Computed values

Calculations on SrPtP (space group P-6m2, No. 187) with r2SCAN meta-GGA yield a volume of 22.0 Å³/atom. Calculations on Ba2ZnF6 (space group P-3m1, No. 164) (+0.75% uniaxial deformation along [0001]) with DFT (PBEsol) yield a volume of 14.3 Å³/atom. With DFT (PBEsol), we obtain for AlAsS4 (space group I-4, No. 82) a volume of 23.3 Å³/atom. Calculations on ScLaInSn (space group F-43m, No. 216) with DFT (PBEsol) yield a volume of 25.8 Å³/atom. With DFT (PBEsol), we obtain for Sc2NbPt6Ni3 (space group C2/m) a volume of 14.4 Å³/atom. Calculations on RbKCl2F2 (space group Cmcm, No. 63) with MS0 yield a volume of 23.8 Å³/atom. Calculations on Rb2NaBaF6 (space group Fm-3m) with vdW-DF-cx yield a volume of 20.8 Å³/atom. Calculations on 2H-YCuO2 (space group P63/mmc) with DFT-LDA yield a volume of 14.6 Å³/atom. With N12, we obtain for AgTlS (space group P-6m2, No. 187) a volume of 24.0 Å³/atom. Experiment gives unstrained Si (Fd-3m) a volume of 20.02 Å³/atom (diffraction). With PET-OMAD-S (machine-learned potential), we obtain for hexagonal diamond Si (space group P63/mmc) (+1.5% biaxial strain in the (10-10) plane) a volume of 20.5 Å³/atom. With r2SCAN meta-GGA, we obtain for LaIrGe (space group P6_3/mmc, No. 194) a volume of 22.5 Å³/atom. With r2SCAN meta-GGA, we obtain for LaYLuAlO6 (space group R3, No. 146) a volume of 12.4 Å³/atom. In experiments on Sb2Te2Se (R-3m), the volume is 30.32 Å³/atom (302 K, diffraction). Calculations on Sb2Te2Se (space group P2_1/m, No. 11) with DFT (PBEsol) yield a volume of 29.9 Å³/atom. With DFT (PBEsol), we obtain for Na3EuBi2S6 (space group C2/m, No. 12) a volume of 23.3 Å³/atom. With HSE06 hybrid DFT, we obtain for NbRh3Al2 (space group P4/mmm) a volume of 13.8 Å³/atom. In the lab, SiSe2 (Ibam) at ambient pressure shows a volume of 28.25 Å³/atom (diffraction). With r2SCAN meta-GGA, we obtain for SiSe2 (space group I-42d, No. 122) (at p = 3 GPa) a volume of 23.9 Å³/atom. With DFT-LDA, we obtain for TeSe2 (space group C2, No. 5) (under biaxial strain of -0.75% in the (010) plane) (remark: doubtful: it relaxed to a cell whose proportions differ from the given one's by over 8%) a volume of 25.2 Å³/atom. With DFT (PBEsol), we obtain for VPt2Ga (space group Fm-3m, No. 225) a volume of 14.6 Å³/atom. Calculations on Y2H2Se3S (space group Pm, No. 6) with r2SCAN+D3(BJ) yield a volume of 23.5 Å³/atom. With MS0, we obtain for Nb5MoC3N3 (space group P3m1, No. 156) a volume of 10.7 Å³/atom. As measured, Fe3Ge (P63/mmc) has a volume of 12.21 Å³/atom (diffraction). Calculations on Fe3Ge (space group Pm-3m) with BLYP yield a volume of 12.7 Å³/atom. Calculations on Cs3AgAuI (space group I4/mmm, No. 139) with r2SCAN meta-GGA yield a volume of 44.1 Å³/atom. Calculations on C54 RuAl2 with DFT-LDA yield a volume of 13.4 Å³/atom. With r2SCAN+D4, we obtain for ordered SiSe1.75S0.25 (space group P3m1, No. 156) a volume of 21.3 Å³/atom.